Relaxed structures from a DFT study of Pb on Te's site in TeO2 (P41212)

They can include metastable forms and reference structures, such as a clean host or a free molecule. Learned potentials proposed many of the starting structures, and made any amorphous part.

A periodic cell (O32PbTe15, charge -2), relaxed in r2SCAN with forces of up to 0.14 eV/Å left:
48
Lattice="-9.6885 0 0 0 -9.6885 0 -4.8443 -4.8443 7.7035" pbc="T T T"
Te -9.517 -4.741 0.003
Te -4.698 -4.697 0
Pb -0.123 -0.123 0.001
O -7.739 -1.284 0.445
O -8.063 -6.089 0.529
O -3.113 -5.949 0.546
O -3.076 -1.112 0.549
O -4.186 -8.37 1.393
O -8.951 -3.609 1.399
O -4.149 -3.529 1.379
O -9.008 -8.444 1.676
Te -2.542 -7.127 1.902
Te -7.333 -2.323 1.914
Te -2.553 -2.264 1.942
Te -7.563 -7.274 1.95
O -6.085 -10.331 2.444
O -10.847 -5.55 2.404
O -6.081 -5.436 2.395
O -11.023 -10.355 2.548
O -3.732 -11.464 3.335
O -8.538 -11.436 3.25
O -3.622 -6.551 3.324
O -8.448 -6.528 3.471
Te -9.793 -4.949 3.85
Te -4.992 -4.946 3.816
Te -9.79 -9.836 3.891
Te -4.965 -9.809 3.852
O -11.371 -3.602 4.232
O -6.619 -8.576 4.371
O -11.394 -8.465 4.38
O -6.591 -3.693 4.454
O -5.512 -6.178 5.159
O -10.281 -10.923 5.312
O -5.486 -10.928 5.262
O -10.395 -6.001 5.299
Te -12.118 -12.408 5.753
Te -7.167 -12.176 5.79
Te -11.971 -7.384 5.801
Te -7.109 -7.396 5.763
O -13.289 -4.164 6.026
O -13.214 -9.028 6.31
O -8.373 -8.994 6.325
O -8.454 -4.105 6.305
O -10.935 -12.909 7.175
O -10.791 -7.954 7.156
O -5.958 -7.919 7.157
O -6.129 -12.584 7.26
Te -9.586 -14.362 7.7

A periodic cell (O32PbTe15), relaxed in r2SCAN with forces of up to 0.13 eV/Å left:
48
Lattice="-9.6885 0 0 0 -9.6885 0 -4.8443 -4.8443 7.7035" pbc="T T T"
Te -9.523 -4.741 0.019
Te -4.686 -4.688 0.002
O -7.997 -1.31 0.446
O -7.999 -6.05 0.549
O -3.058 -1.131 0.454
O -3.119 -5.972 0.562
O -4.188 -8.404 1.394
O -4.163 -3.52 1.388
O -8.983 -3.648 1.466
O -8.982 -8.398 1.672
Te -7.412 -2.341 1.93
Te -2.548 -2.271 1.872
Te -7.441 -7.162 1.988
Te -2.585 -7.119 1.959
O -10.838 -10.323 2.268
O -10.924 -5.552 2.43
O -6.149 -10.369 2.451
O -6.108 -5.513 2.524
O -8.525 -11.478 3.336
O -3.633 -11.381 3.299
O -8.504 -6.579 3.44
O -3.696 -6.589 3.397
Te -9.795 -9.809 3.799
Te -5.001 -9.846 3.851
Te -9.824 -4.981 3.852
Te -4.966 -4.951 3.904
O -11.432 -8.538 4.31
O -11.415 -3.65 4.262
O -6.534 -8.474 4.405
O -6.634 -3.676 4.367
O -10.352 -10.947 5.185
O -5.525 -10.99 5.253
O -10.398 -6.076 5.277
O -5.479 -5.986 5.444
Te -12.002 -12.28 5.716
Te -11.962 -7.428 5.749
Te -7.187 -12.252 5.772
Te -7.117 -7.394 5.834
O -13.237 -4.136 6.023
O -8.491 -4.137 6.239
O -13.247 -9.032 6.312
O -8.361 -9.008 6.319
O -10.812 -7.963 7.143
O -10.893 -12.841 7.155
O -5.974 -7.902 7.25
O -6.152 -12.839 7.255
Pb -14.365 -14.367 7.697
Te -9.585 -14.367 7.685

A periodic cell (O32PbTe15, charge +2), relaxed in r2SCAN with forces of up to 0.24 eV/Å left:
48
Lattice="-9.6885 0 0 0 -9.6885 0 -4.8443 -4.8443 7.7035" pbc="T T T"
Te -9.445 -4.748 0.017
Pb -0.327 -0.656 0.338
O -7.962 -1.28 0.415
O -3.043 -5.91 0.522
O -8.212 -6.236 0.597
O -2.79 -1.104 0.57
O -4.178 -8.327 1.362
O -8.876 -3.624 1.437
O -4.225 -3.471 1.378
Te -2.548 -7.082 1.908
Te -7.279 -2.328 1.861
O -9.101 -8.694 1.977
Te -7.553 -7.298 2.032
Te -2.617 -2.442 1.959
O -6.05 -10.286 2.288
O -6.131 -5.583 2.419
O -10.869 -5.528 2.397
O -10.725 -10.547 2.465
O -8.327 -11.414 3.316
O -3.636 -11.366 3.326
O -3.642 -6.539 3.335
O -8.506 -6.594 3.505
Te -4.98 -9.777 3.748
Te -9.6 -9.655 3.725
Te -9.804 -4.977 3.85
Te -5.025 -5.007 3.796
O -11.32 -8.534 4.221
O -6.579 -8.464 4.337
O -11.48 -3.67 4.312
O -6.65 -3.672 4.29
O -5.591 -10.935 5.096
O -10.296 -10.993 5.323
O -5.475 -6.081 5.279
O -10.418 -6.043 5.277
Te -7.231 -12.101 5.531
Te -11.781 -12.104 5.682
Te -11.9 -7.472 5.697
Te -7.093 -7.327 5.759
O -13.093 -9.167 6.325
O -8.362 -4.067 6.282
O -8.222 -8.979 6.37
O -4.962 -13.406 6.814
O -5.989 -12.503 7.114
O -10.726 -7.953 7.083
O -10.993 -13.034 7.155
O -5.828 -7.693 7.207
Te -9.515 -14.318 7.658
Te -9.476 -9.54 7.654

A periodic cell (O32PbTe15, charge +2, atomic moments summing to 1.7 μB), relaxed in r2SCAN with forces of up to 0.60 eV/Å left:
48
Lattice="-9.6885 0 0 0 -9.6885 0 -4.8443 -4.8443 7.7035" pbc="T T T"
Te -9.492 -4.727 0.007
O -7.721 -5.828 0.42
O -3.122 -5.961 0.515
O -8.049 -1.311 0.462
O -3.108 -1.207 0.497
O -8.639 -8.342 0.701
O -4.09 -8.451 1.414
O -4.211 -3.571 1.425
O -9.055 -3.622 1.468
Te -2.59 -7.073 1.942
Te -7.202 -6.926 1.878
Te -2.669 -2.385 1.934
Te -7.43 -2.326 1.914
O -6.119 -10.403 2.403
O -10.932 -10.334 2.374
O -11.116 -5.406 2.517
O -6.086 -5.367 2.461
O -8.633 -6.604 3.045
O -8.544 -11.425 3.323
O -3.799 -6.604 3.319
O -3.697 -11.479 3.374
Te -5.023 -9.872 3.848
Te -9.79 -9.791 3.766
Te -9.854 -5.015 3.852
Te -4.941 -4.942 3.922
O -6.635 -8.558 4.32
O -11.451 -8.654 4.374
O -6.583 -3.705 4.366
O -11.471 -3.822 4.685
O -10.226 -10.952 5.219
O -10.242 -6.288 5.178
O -5.553 -10.974 5.289
O -5.489 -6.092 5.307
Te -11.916 -7.441 5.749
Te -7.17 -12.278 5.774
Te -11.774 -12.055 5.822
Te -7.231 -7.522 5.753
O -8.478 -4.21 6.22
O -8.424 -9.06 6.261
O -13.298 -8.939 6.277
O -13.238 -13.439 7.14
O -6.163 -12.899 7.228
O -10.81 -7.971 7.181
O -6.054 -7.959 7.192
O -10.684 -12.575 7.282
Te -9.568 -14.34 7.69
Te -9.561 -9.561 7.7
Pb -5.358 -5.365 7.688

A periodic cell (O32PbTe15, charge +4), relaxed in r2SCAN with forces of up to 0.29 eV/Å left:
48
Lattice="-9.6885 0 0 0 -9.6885 0 -4.8443 -4.8443 7.7035" pbc="T T T"
Te -9.421 -4.737 0.002
O -9.107 -8.501 0.3
O -7.816 -5.874 0.537
O -3.069 -5.872 0.545
O -2.893 -1.185 0.458
O -8.159 -1.135 0.457
O -4.153 -8.352 1.342
O -9.038 -3.531 1.401
O -4.239 -3.475 1.357
O -9.154 -8.1 1.513
Te -7.455 -2.252 1.841
Te -2.574 -7.068 1.914
Te -2.629 -2.448 1.91
Te -7.188 -6.902 2.003
O -10.777 -10.412 2.238
O -6.096 -10.384 2.352
O -10.864 -5.563 2.414
O -5.912 -5.461 2.394
O -3.591 -11.415 3.337
O -8.463 -11.447 3.364
O -3.668 -6.543 3.377
O -8.332 -6.429 3.408
Te -9.769 -9.842 3.731
Te -5.01 -9.881 3.811
Te -9.808 -4.986 3.859
Te -4.872 -4.908 3.902
O -6.609 -3.734 4.209
O -11.396 -8.654 4.256
O -6.593 -8.532 4.303
O -11.574 -3.824 4.461
O -10.333 -11.037 5.153
O -5.518 -11.047 5.22
O -10.284 -6.222 5.2
O -5.419 -5.992 5.364
Te -7.123 -12.317 5.642
Te -11.853 -12.132 5.68
Te -11.89 -7.485 5.677
Te -7.293 -7.515 5.701
O -8.367 -9.077 6.247
O -13.234 -9.031 6.238
O -8.478 -4.192 6.185
O -6.133 -13.155 7.065
O -10.786 -7.998 7.114
O -6.004 -7.812 7.147
O -10.92 -12.839 7.173
Pb -5.459 -5.606 7.637
Te -9.577 -14.32 7.652
Te -9.542 -9.561 7.682

A periodic cell (O32PbTe15, charge -1, atomic moments summing to 0.9 μB), relaxed in r2SCAN with forces of up to 0.14 eV/Å left:
48
Lattice="-9.6885 0 0 0 -9.6885 0 -4.8443 -4.8443 7.7035" pbc="T T T"
Pb -9.676 -9.677 0
Te -9.529 -4.729 0.007
Te -4.688 -4.688 0.001
O -8.056 -6.079 0.528
O -7.86 -1.296 0.463
O -3.033 -1.099 0.51
O -3.109 -5.962 0.55
O -4.189 -8.383 1.391
O -8.965 -3.628 1.433
O -4.152 -3.514 1.377
O -8.989 -8.432 1.664
Te -2.563 -7.127 1.927
Te -7.366 -2.341 1.934
Te -2.54 -2.261 1.915
Te -7.517 -7.228 1.954
O -10.936 -10.351 2.447
O -6.114 -10.353 2.45
O -10.885 -5.553 2.416
O -6.092 -5.465 2.427
O -8.524 -11.465 3.307
O -3.689 -11.427 3.317
O -3.661 -6.567 3.35
O -8.473 -6.553 3.451
Te -4.984 -4.943 3.832
Te -9.788 -9.829 3.872
Te -4.983 -9.827 3.854
Te -9.81 -4.966 3.85
O -11.397 -3.628 4.252
O -11.41 -8.503 4.355
O -6.581 -8.531 4.387
O -6.62 -3.678 4.398
O -5.508 -10.958 5.258
O -10.31 -10.935 5.278
O -5.507 -6.091 5.257
O -10.396 -6.039 5.287
Te -12.075 -12.362 5.749
Te -7.184 -12.209 5.772
Te -11.969 -7.405 5.778
Te -7.107 -7.383 5.788
O -13.277 -4.147 6.038
O -13.227 -9.031 6.312
O -8.358 -8.996 6.328
O -8.473 -4.119 6.27
O -10.925 -12.9 7.175
O -6.14 -12.705 7.242
O -10.804 -7.952 7.155
O -5.945 -7.876 7.194
Te -9.575 -14.373 7.695

A periodic cell (O32PbTe15, charge +1, atomic moments summing to 0.9 μB), relaxed in r2SCAN with forces of up to 0.91 eV/Å left:
48
Lattice="-9.6885 0 0 0 -9.6885 0 -4.8443 -4.8443 7.7035" pbc="T T T"
Te -4.642 -9.516 0
Te -9.482 -4.73 0.005
Pb -0.224 -0.538 0.259
O -7.78 -1.296 0.396
O -3.032 -6.028 0.486
O -8.196 -6.218 0.609
O -3.036 -1.198 0.592
O -8.901 -3.596 1.404
O -4.166 -3.62 1.442
O -4.162 -8.405 1.453
Te -7.246 -2.341 1.847
Te -2.542 -7.124 1.937
O -9.115 -8.627 1.996
Te -7.564 -7.293 2.035
Te -2.63 -2.395 1.991
O -6.02 -10.299 2.283
O -6.119 -5.575 2.405
O -10.893 -5.535 2.428
O -10.855 -10.475 2.53
O -8.341 -11.389 3.277
O -3.639 -6.549 3.34
O -3.706 -11.413 3.377
O -8.484 -6.525 3.511
Te -4.981 -9.757 3.742
Te -9.663 -9.659 3.727
Te -5.034 -5.01 3.796
Te -9.815 -4.978 3.867
O -11.34 -8.482 4.27
O -6.629 -8.475 4.277
O -6.663 -3.663 4.298
O -11.515 -3.68 4.362
O -5.668 -10.874 5.092
O -5.525 -6.108 5.243
O -10.304 -10.975 5.306
O -10.387 -6.036 5.315
Te -7.27 -12.07 5.494
Te -11.783 -12.082 5.711
Te -11.904 -7.457 5.77
Te -7.107 -7.4 5.762
O -13.099 -9.154 6.328
O -8.261 -9.06 6.35
O -8.256 -4.053 6.413
O -4.772 -13.125 6.504
O -5.86 -12.461 7
O -10.699 -7.999 7.109
O -5.872 -7.891 7.121
O -10.939 -12.945 7.169
Te -9.472 -9.602 7.68

A periodic cell (O32PbTe15, charge +3, atomic moments summing to 0.9 μB), relaxed in r2SCAN with forces of up to 0.25 eV/Å left:
48
Lattice="-9.6885 0 0 0 -9.6885 0 -4.8443 -4.8443 7.7035" pbc="T T T"
Te -9.462 -4.759 0.004
O -8.841 -8.602 0.438
O -8.164 -1.302 0.383
O -3.048 -5.864 0.539
O -2.899 -1.135 0.455
O -7.88 -5.935 0.552
O -4.188 -8.326 1.292
O -4.205 -3.451 1.343
O -9.047 -3.609 1.44
O -8.995 -8.229 1.679
Te -7.459 -2.312 1.83
Te -2.579 -7.068 1.912
Te -2.595 -2.394 1.89
Te -7.168 -6.907 2.017
O -10.801 -10.364 2.248
O -6.132 -10.378 2.358
O -10.857 -5.601 2.416
O -5.936 -5.375 2.362
O -8.52 -11.455 3.307
O -3.586 -11.402 3.318
O -3.696 -6.515 3.34
O -8.292 -6.405 3.436
Te -5.027 -9.872 3.8
Te -9.773 -9.84 3.752
Te -9.812 -4.997 3.863
Te -4.905 -4.859 3.875
O -6.642 -3.727 4.223
O -11.427 -8.656 4.266
O -6.592 -8.507 4.314
O -11.59 -3.832 4.45
O -10.352 -11.043 5.164
O -5.536 -11.045 5.189
O -10.291 -6.232 5.197
O -5.429 -5.98 5.32
Te -7.159 -12.324 5.679
Te -11.873 -12.142 5.669
Te -11.917 -7.487 5.685
Te -7.255 -7.476 5.72
O -8.557 -4.185 6.134
O -13.221 -9.063 6.269
O -8.35 -9.053 6.252
O -6.125 -13.101 7.046
O -10.79 -8.002 7.106
O -10.946 -12.854 7.153
O -5.972 -7.778 7.154
Te -9.603 -14.331 7.637
Pb -5.43 -5.473 7.612
Te -9.518 -9.54 7.681

A periodic cell (O32PbTe15, charge +4), relaxed in r2SCAN with forces of up to 0.23 eV/Å left:
48
Lattice="-9.6885 0 0 0 -9.6885 0 -4.8443 -4.8443 7.7035" pbc="T T T"
Te -4.284 -9.452 0.071
Te -9.556 -4.638 0.088
O -7.714 -1.479 0.213
O -3.212 -1.356 0.512
O -3.007 -6.116 0.621
O -8.105 -6.022 0.596
O -1.016 -7.863 1.04
O -4.225 -3.755 1.462
O -8.974 -3.549 1.537
O -3.764 -8.512 1.702
O -9.577 -8.315 1.81
Te -7.22 -2.484 1.855
Te -7.461 -7.093 1.973
Te -2.614 -2.507 1.954
O -10.913 -10.598 2.179
Te -2.507 -7.07 2.154
O -5.913 -10.475 2.265
O -6.059 -5.734 2.312
O -10.85 -5.691 2.54
O -8.244 -11.347 3.269
O -3.592 -11.585 3.461
Te -10.187 -9.573 3.542
O -8.409 -6.556 3.524
O -3.673 -6.432 3.476
O -11.576 -8.235 3.647
Te -5.033 -9.926 3.824
Te -5.047 -5.003 3.773
Te -9.739 -5.049 3.962
O -6.886 -3.723 4.07
O -11.373 -3.629 4.102
O -6.547 -8.585 4.265
Te -7.557 -12.022 5.123
O -5.855 -11.098 5.139
O -11.115 -10.596 5.073
O -5.624 -6.06 5.201
O -10.297 -5.935 5.495
Te -11.888 -12.28 5.559
Te -7.175 -7.564 5.751
O -13.482 -13 6.085
Te -12.03 -7.249 6.195
O -8.191 -9.247 6.338
O -13.187 -8.9 6.46
O -7.739 -13.722 6.646
O -10.66 -12.641 6.872
O -10.628 -8.081 7.057
O -5.916 -7.813 7.163
Pb -5.201 -5.069 7.448
Te -9.431 -9.736 7.685

A periodic cell (O32PbTe15, charge +4), relaxed in HSE06 with forces of up to 0.52 eV/Å left:
48
Lattice="-9.6885 0 0 0 -9.6885 0 -4.8443 -4.8443 7.7035" pbc="T T T"
O -9.085 -8.5 0.283
O -2.845 -1.18 0.449
O -8.269 -1.153 0.454
O -7.799 -5.859 0.553
O -3.082 -5.862 0.575
O -4.186 -8.322 1.328
O -4.221 -3.45 1.332
O -9.137 -8.12 1.445
O -9.046 -3.561 1.406
Te -7.506 -2.244 1.824
Te -2.602 -7.046 1.941
Te -2.632 -2.44 1.896
Te -7.165 -6.854 2.029
O -10.757 -10.403 2.218
O -6.144 -10.378 2.37
O -10.866 -5.594 2.427
O -5.902 -5.44 2.423
O -8.503 -11.466 3.346
O -3.589 -11.397 3.303
O -3.675 -6.518 3.4
O -8.333 -6.412 3.399
Te -9.771 -9.859 3.719
Te -5.035 -9.893 3.799
Te -9.825 -4.997 3.862
Te -4.87 -4.892 3.939
O -11.382 -8.654 4.246
O -6.574 -8.514 4.317
O -6.588 -3.757 4.254
O -11.585 -3.833 4.461
O -10.354 -11.033 5.135
O -5.509 -11.065 5.2
O -10.283 -6.22 5.199
O -5.389 -5.957 5.403
Te -11.845 -12.133 5.649
Te -7.077 -12.355 5.689
Te -11.871 -7.501 5.664
Te -7.289 -7.546 5.721
O -8.502 -4.148 6.188
O -8.349 -9.094 6.258
O -13.218 -9.033 6.253
O -6.057 -13.222 7.079
O -10.763 -8.019 7.083
O -6 -7.81 7.141
O -10.945 -12.848 7.151
Te -9.601 -14.266 7.642
Pb -5.5 -5.64 7.634
Te -14.236 -9.598 7.702
Te -9.527 -9.544 7.687

A periodic cell (O32PbTe15, charge +4, net moment 2 μB), relaxed in HSE06 with forces of up to 0.42 eV/Å left:
48
Lattice="-9.6885 0 0 0 -9.6885 0 -4.8443 -4.8443 7.7035" pbc="T T T"
Te -9.417 -4.756 0.019
Te -4.686 -4.695 0.002
O -8.66 -8.39 0.17
O -8.376 -1.167 0.422
O -2.851 -1.193 0.453
O -7.793 -5.828 0.618
O -3.06 -5.828 0.589
O -4.236 -8.275 1.297
O -9.048 -8.199 1.287
O -4.217 -3.429 1.326
O -9.109 -3.557 1.429
Te -7.573 -2.227 1.807
Te -2.613 -2.448 1.901
Te -2.608 -7.03 1.952
Te -7.054 -6.78 2.067
O -10.787 -10.384 2.231
O -6.158 -10.41 2.36
O -10.839 -5.64 2.426
O -5.87 -5.329 2.446
O -8.531 -11.453 3.349
O -3.563 -11.425 3.323
O -3.681 -6.463 3.4
O -8.307 -6.449 3.389
Te -9.789 -9.847 3.724
Te -5.064 -9.929 3.809
Te -9.808 -5.022 3.864
Te -4.851 -4.838 3.998
O -11.415 -8.679 4.274
O -6.585 -8.544 4.309
O -6.603 -3.786 4.299
O -11.556 -3.829 4.426
O -10.344 -11.022 5.14
O -5.514 -11.088 5.21
O -10.282 -6.238 5.195
O -5.378 -5.969 5.407
Te -11.846 -12.119 5.596
Te -7.306 -7.587 5.717
Te -11.894 -7.516 5.683
Te -7.098 -12.423 5.765
O -8.384 -9.122 6.236
O -8.558 -4.163 6.162
O -13.225 -9.027 6.285
O -6.096 -13.271 7.132
O -10.952 -12.828 7.108
O -10.774 -8.028 7.094
O -6.019 -7.85 7.13
Te -9.65 -14.245 7.638
Pb -5.571 -5.619 7.608

A periodic cell (O32PbTe15, charge +3, net moment 1 μB), relaxed in HSE06 with forces of up to 0.18 eV/Å left:
48
Lattice="-9.6885 0 0 0 -9.6885 0 -4.8443 -4.8443 7.7035" pbc="T T T"
Te -9.425 -4.762 0.015
O -8.844 -8.604 0.437
O -8.246 -1.341 0.361
O -2.855 -1.127 0.438
O -7.878 -5.936 0.553
O -3.067 -5.868 0.558
O -4.188 -8.326 1.294
O -4.185 -3.44 1.326
O -9.037 -3.639 1.463
O -8.982 -8.244 1.654
Te -7.508 -2.295 1.817
Te -2.603 -7.055 1.933
Te -2.597 -2.382 1.871
Te -7.187 -6.897 2.028
O -10.768 -10.354 2.207
O -6.157 -10.38 2.364
O -10.86 -5.622 2.422
O -5.941 -5.39 2.383
O -8.537 -11.45 3.298
O -3.58 -11.38 3.284
O -3.702 -6.493 3.357
O -8.304 -6.391 3.429
Te -9.775 -9.843 3.723
Te -5.053 -9.895 3.795
Te -9.825 -5.012 3.861
Te -4.917 -4.855 3.891
O -6.635 -3.737 4.226
O -11.412 -8.662 4.264
O -6.558 -8.492 4.348
O -11.598 -3.839 4.454
O -10.373 -11.04 5.123
O -5.536 -11.063 5.182
O -10.308 -6.231 5.194
O -5.411 -5.919 5.376
Te -7.137 -12.362 5.691
Te -11.858 -12.147 5.652
Te -11.903 -7.51 5.681
Te -7.242 -7.486 5.745
O -8.563 -4.168 6.136
O -13.222 -9.05 6.282
O -8.328 -9.043 6.279
O -6.123 -13.159 7.047
O -10.936 -12.853 7.134
O -10.782 -8.023 7.093
O -5.961 -7.736 7.167
Te -9.604 -14.292 7.63
Pb -5.429 -5.465 7.621
Te -9.504 -9.53 7.688

A periodic cell (O32PbTe15, charge +2, net moment 2 μB), relaxed in HSE06:
48
Lattice="-9.6885 0 0 0 -9.6885 0 -4.8443 -4.8443 7.7035" pbc="T T T"
Te -9.468 -4.71 0.002
O -7.732 -5.816 0.429
O -8.098 -1.316 0.447
O -3.138 -5.962 0.518
O -3.102 -1.204 0.493
O -8.627 -8.349 0.696
O -4.078 -8.455 1.417
O -4.2 -3.571 1.417
O -9.057 -3.62 1.464
Te -2.61 -7.058 1.944
Te -7.213 -6.898 1.88
Te -2.686 -2.37 1.922
Te -7.467 -2.308 1.904
O -10.9 -10.338 2.349
O -6.133 -10.42 2.405
O -11.112 -5.418 2.518
O -6.093 -5.371 2.478
O -8.63 -6.591 3.047
O -8.549 -11.42 3.323
O -3.803 -6.582 3.321
O -3.694 -11.465 3.363
Te -5.052 -9.9 3.849
Te -9.796 -9.804 3.76
Te -9.864 -5.029 3.851
Te -4.953 -4.945 3.929
O -6.623 -8.553 4.332
O -11.431 -8.657 4.372
O -6.578 -3.708 4.368
O -11.456 -3.821 4.679
O -10.234 -10.959 5.202
O -10.251 -6.288 5.174
O -5.57 -10.988 5.287
O -5.491 -6.058 5.336
Te -11.9 -7.458 5.747
Te -7.154 -12.312 5.785
Te -11.747 -12.068 5.816
Te -7.217 -7.538 5.768
O -8.473 -4.213 6.223
O -8.424 -9.048 6.272
O -13.299 -8.925 6.273
O -13.241 -13.427 7.145
O -6.171 -12.948 7.244
O -10.811 -7.987 7.178
O -6.05 -7.952 7.196
O -10.668 -12.585 7.269
Te -9.551 -14.319 7.693
Te -9.552 -9.553 7.701
Pb -5.341 -5.346 7.688

A periodic cell (O32PbTe15, charge +1, net moment 1 μB), relaxed in HSE06 with forces of up to 0.39 eV/Å left:
48
Lattice="-9.6885 0 0 0 -9.6885 0 -4.8443 -4.8443 7.7035" pbc="T T T"
Te -4.652 -9.474 0
Te -9.462 -4.715 0.018
Pb -0.228 -0.541 0.266
O -7.796 -1.309 0.425
O -3.038 -6.019 0.506
O -8.245 -6.253 0.617
O -3.063 -1.195 0.609
O -8.864 -3.625 1.425
O -4.146 -8.386 1.452
O -4.159 -3.623 1.455
Te -2.559 -7.111 1.944
Te -7.238 -2.334 1.863
O -9.112 -8.6 2.011
Te -7.594 -7.293 2.044
Te -2.663 -2.385 1.991
O -6.011 -10.308 2.294
O -6.094 -5.591 2.382
O -10.9 -5.54 2.446
O -10.829 -10.485 2.538
O -8.308 -11.381 3.3
O -3.7 -11.409 3.392
O -3.636 -6.525 3.351
O -8.478 -6.507 3.516
Te -9.679 -9.654 3.726
Te -5.001 -9.774 3.762
Te -5.038 -5.026 3.774
Te -9.828 -4.99 3.872
O -6.71 -3.669 4.248
O -11.315 -8.485 4.289
O -6.607 -8.473 4.292
O -11.493 -3.682 4.39
O -5.712 -10.885 5.083
O -5.54 -6.098 5.227
O -10.281 -10.975 5.306
O -10.403 -6.045 5.311
Te -7.316 -12.083 5.427
Te -11.748 -12.076 5.709
Te -11.873 -7.465 5.782
Te -7.076 -7.402 5.769
O -4.804 -13.085 6.365
O -13.084 -9.154 6.353
O -8.246 -9.041 6.372
O -8.288 -4.038 6.4
O -5.87 -12.604 6.897
O -10.687 -8.001 7.121
O -5.847 -7.867 7.124
O -10.917 -12.916 7.179
Te -9.449 -9.586 7.684

A periodic cell (O32PbTe15), relaxed in HSE06 with forces of up to 0.17 eV/Å left:
48
Lattice="-9.6885 0 0 0 -9.6885 0 -4.8443 -4.8443 7.7035" pbc="T T T"
Te -9.511 -4.73 0.019
Te -4.673 -4.672 0
O -8.07 -1.296 0.45
O -3.077 -1.13 0.46
O -8.009 -6.045 0.558
O -3.128 -5.979 0.56
O -4.182 -8.404 1.386
O -4.151 -3.521 1.383
O -8.979 -3.646 1.461
O -8.961 -8.389 1.653
Te -7.452 -2.316 1.926
Te -2.563 -2.253 1.868
Te -7.448 -7.142 1.996
Te -2.6 -7.108 1.959
O -10.834 -10.332 2.277
O -10.928 -5.569 2.435
O -6.158 -10.377 2.454
O -6.092 -5.517 2.523
O -8.532 -11.467 3.338
O -3.64 -11.37 3.289
O -8.494 -6.559 3.437
O -3.694 -6.583 3.392
Te -9.812 -9.817 3.798
Te -5.021 -9.865 3.852
Te -9.841 -4.997 3.851
Te -4.974 -4.968 3.905
O -11.427 -8.537 4.314
O -11.393 -3.641 4.264
O -6.522 -8.479 4.417
O -6.623 -3.684 4.366
O -10.356 -10.931 5.186
O -5.534 -11 5.252
O -10.415 -6.08 5.269
O -5.485 -5.98 5.436
Te -11.98 -12.288 5.707
Te -11.953 -7.443 5.746
Te -7.163 -12.292 5.778
Te -7.098 -7.407 5.839
O -13.225 -4.115 6.043
O -8.489 -4.135 6.244
O -13.247 -9.026 6.319
O -8.363 -8.993 6.323
O -10.887 -12.851 7.146
O -10.822 -7.971 7.143
O -6.138 -12.914 7.25
O -5.972 -7.92 7.246
Te -9.575 -14.356 7.685
Pb -14.311 -14.314 7.697

A periodic cell (O32PbTe15, charge -2), relaxed in HSE06 with forces of up to 0.14 eV/Å left:
48
Lattice="-9.6885 0 0 0 -9.6885 0 -4.8443 -4.8443 7.7035" pbc="T T T"
Te -9.505 -4.733 0.006
Te -4.683 -4.683 0
Pb -0.099 -0.098 0
O -7.754 -1.29 0.445
O -8.074 -6.088 0.535
O -3.123 -5.949 0.55
O -3.08 -1.11 0.555
O -4.178 -8.373 1.387
O -8.944 -3.615 1.398
O -4.136 -3.526 1.374
O -8.996 -8.437 1.666
Te -2.559 -7.116 1.9
Te -7.355 -2.31 1.907
Te -2.567 -2.246 1.948
Te -7.576 -7.26 1.954
O -6.087 -10.349 2.446
O -10.853 -5.565 2.411
O -6.068 -5.433 2.396
O -11.015 -10.367 2.549
O -8.536 -11.426 3.248
O -3.733 -11.449 3.333
O -3.623 -6.544 3.32
O -8.451 -6.516 3.462
Te -5.004 -4.953 3.813
Te -9.798 -9.847 3.892
Te -4.985 -9.829 3.853
Te -9.812 -4.967 3.852
O -11.36 -3.606 4.241
O -6.604 -8.576 4.371
O -11.387 -8.466 4.384
O -6.582 -3.691 4.457
O -5.524 -6.17 5.156
O -10.277 -10.911 5.31
O -5.504 -10.931 5.259
O -10.409 -6.008 5.293
Te -12.105 -12.42 5.75
Te -7.154 -12.198 5.797
Te -11.959 -7.401 5.804
Te -7.09 -7.411 5.756
O -13.283 -4.152 6.037
O -13.216 -9.021 6.317
O -8.37 -8.981 6.33
O -8.46 -4.097 6.306
O -5.955 -7.924 7.149
O -10.934 -12.919 7.169
O -10.791 -7.965 7.154
O -6.135 -12.598 7.26
Te -9.577 -14.349 7.697

A periodic cell (O32PbTe15, charge -1, net moment 1 μB), relaxed in HSE06:
48
Lattice="-9.6885 0 0 0 -9.6885 0 -4.8443 -4.8443 7.7035" pbc="T T T"
Te -9.51 -4.718 0.009
O -8.057 -6.07 0.527
O -3.115 -5.967 0.544
O -7.892 -1.287 0.47
O -3.047 -1.108 0.511
O -4.173 -8.388 1.385
O -8.959 -3.628 1.43
O -4.142 -3.523 1.376
O -8.993 -8.413 1.636
Te -7.539 -7.218 1.947
Te -2.576 -7.114 1.921
Te -7.391 -2.327 1.931
Te -2.559 -2.249 1.915
O -10.927 -10.371 2.44
O -6.116 -10.369 2.449
O -10.887 -5.566 2.418
O -6.073 -5.476 2.422
O -8.521 -11.457 3.309
O -3.69 -11.418 3.313
O -3.654 -6.561 3.345
O -8.471 -6.539 3.438
Te -4.997 -4.969 3.83
Te -9.808 -9.847 3.87
Te -5 -9.848 3.852
Te -9.825 -4.985 3.85
O -11.38 -3.633 4.262
O -11.404 -8.507 4.353
O -6.57 -8.541 4.391
O -6.609 -3.685 4.391
O -5.522 -10.967 5.253
O -10.312 -10.923 5.278
O -10.408 -6.051 5.278
O -5.518 -6.092 5.258
Te -12.059 -12.385 5.751
Te -7.167 -12.244 5.767
Te -11.954 -7.425 5.774
Te -7.089 -7.402 5.785
O -13.259 -4.147 6.063
O -13.234 -9.022 6.312
O -8.364 -8.984 6.327
O -8.474 -4.12 6.267
O -10.914 -12.905 7.174
O -6.137 -12.741 7.235
O -10.812 -7.964 7.154
O -5.95 -7.89 7.191
Pb -14.494 -14.496 7.701
Te -9.56 -14.357 7.692
Te -9.52 -9.522 7.701
